Task: estimate the GGA-PBEsol result for GaRhRuMn (No. 160) (P = 6 GPa).
Answer: lattice constant a 4.168 angstrom, lattice parameter c 10.21 angstrom, ρ 10.66 g/cc, average nearest-neighbor distance 2.544 angstrom, shortest Ru–X distance (X in the first shell) 2.536 angstrom and first-shell Ru bond distance (max.) 2.559 angstrom

Q: What does HSE give for InSbF6 (No. 12) (uniaxial [100] strain of -1.5%)?
A: The lattice constant a is 10.16 angstrom, the unit-cell parameter b is 6.063 angstrom, the lattice parameter c is 5.909 angstrom, the ρ is 3.880 g/cc, the average nearest-neighbor distance is 2.099 angstrom and the shortest In–X distance (X in the first shell) is 2.086 angstrom.

Q: What does GGA-PBEsol give for TlLiKSb (No. 160)?
A: The lattice constant a is 4.706 angstrom, the lattice parameter c is 19.64 angstrom, the ρ is 4.920 g/cc and the average nearest-neighbor distance is 3.056 angstrom.

Q: What does GGA-PBEsol give for GaCo2BaAs (No. 67) (without spin polarization)?
A: The lattice constant a is 5.653 angstrom, the unit-cell parameter b is 12.05 angstrom, the lattice parameter c is 11.22 angstrom, the ρ is 6.953 g/cc and the average nearest-neighbor distance is 2.503 angstrom.

Q: What does r²SCAN give for Sn7Ir3 (No. 229)?
A: The lattice constant a is 9.437 angstrom, the ρ is 11.13 g/cc and the average nearest-neighbor distance is 2.771 angstrom.
As measured, it has a = 9.36 Å (cubic, X-ray diffraction).

Q: What does HSE give for Mo2InCsO8 (No. 164) (uniaxial [11-20] strain of -2.4%)?
A: The lattice constant a is 5.885 angstrom, the lattice parameter c is 8.380 angstrom, the ρ is 3.816 g/cc, the average nearest-neighbor distance is 1.904 angstrom, the shortest Cs–X distance (X in the first shell) is 3.283 angstrom and the first-shell Cs bond distance (max.) is 3.507 angstrom.

Task: estimate the GGA-PBEsol result for Al3Cu5 (No. 156).
Answer: lattice constant a 2.693 angstrom, lattice parameter c 16.42 angstrom, ρ 6.421 g/cc and average nearest-neighbor distance 2.534 angstrom

Q: What does r²SCAN give for Zn2Cd3Se3Te2 (No. 160) (P = 4 GPa)?
A: The lattice constant a is 3.936 angstrom, the lattice parameter c is 49.32 angstrom, the ρ is 7.230 g/cc and the average nearest-neighbor distance is 2.772 angstrom.

Task: estimate the GGA-PBEsol result for GaBN2 (No. 160).
Answer: lattice constant a 2.881 angstrom, lattice parameter c 14.29 angstrom, ρ 5.264 g/cc and average nearest-neighbor distance 1.649 angstrom

Task: estimate the r²SCAN result for CdLi4N2 (No. 12) (ε_biax = -1.2% in the (0001) plane).
Answer: lattice constant a 6.152 angstrom, unit-cell parameter b 3.551 angstrom, lattice parameter c 7.169 angstrom, ρ 3.721 g/cc, average nearest-neighbor distance 2.043 angstrom and shortest Li–X distance (X in the first shell) 2.024 angstrom

Q: What does HSE give for indium(III) sulfide (No. 167) (uniaxial [11-20] strain of -0.5%)?
A: The lattice constant a is 6.590 angstrom, the lattice parameter c is 17.68 angstrom, the ρ is 4.899 g/cc, the average nearest-neighbor distance is 2.555 angstrom, the shortest In–X distance (X in the first shell) is 2.553 angstrom and the first-shell In bond distance (max.) is 2.712 angstrom.
Measurements on unstrained In2S3 (I41/amd) find a density of 4.63 g/cm³. Measurements on unstrained In2S3 (R-3c) find a = 6.561, c = 17.57 Å (diffraction).

Task: estimate the r²SCAN result for In2Sc2YN5 (No. 139).
Answer: lattice constant a 3.300 angstrom, lattice parameter c 23.28 angstrom, ρ 6.269 g/cc and average nearest-neighbor distance 2.258 angstrom

Q: What does HSE06+D3 give for scandium oxyiodide (No. 12) (ε_biax = -1% in the (100) plane)?
A: The lattice constant a is 19.82 angstrom, the unit-cell parameter b is 3.814 angstrom, the lattice parameter c is 7.125 angstrom, the ρ is 4.644 g/cc, the average nearest-neighbor distance is 2.397 angstrom and the shortest I–X distance (X in the first shell) is 2.885 angstrom.
Measurements on ScOI (C2/m) find a = 19.333, b = 3.861, c = 7.224 Å (on the paper's own axes).

Q: What does r²SCAN give for AgPt2PdO6 (No. 65)?
A: The lattice constant a is 7.229 angstrom, the unit-cell parameter b is 10.34 angstrom, the lattice parameter c is 3.135 angstrom, the ρ is 9.925 g/cc, the average nearest-neighbor distance is 2.034 angstrom and the shortest Ag–X distance (X in the first shell) is 2.301 angstrom.

Task: estimate the HSE result for Zn3MgSTe3 (No. 38) (uniaxial [100] strain of -2%).
Answer: lattice constant a 4.188 angstrom, unit-cell parameter b 8.561 angstrom, lattice parameter c 12.24 angstrom, ρ 4.809 g/cc, average nearest-neighbor distance 2.552 angstrom and shortest Zn–X distance (X in the first shell) 2.432 angstrom

Task: estimate the r²SCAN result for GaY3O6 (No. 36) (P = 2.5 GPa).
Answer: lattice constant a 8.799 angstrom, unit-cell parameter b 11.03 angstrom, lattice parameter c 5.385 angstrom, ρ 5.494 g/cc, average nearest-neighbor distance 2.026 angstrom and shortest Y–X distance (X in the first shell) 2.185 angstrom
Experimentally, GaY3O6 (Cmc21) has a = 8.843, b = 11.098, c = 5.398 Å (powder, 295 K, X-ray diffraction, on the paper's own axes).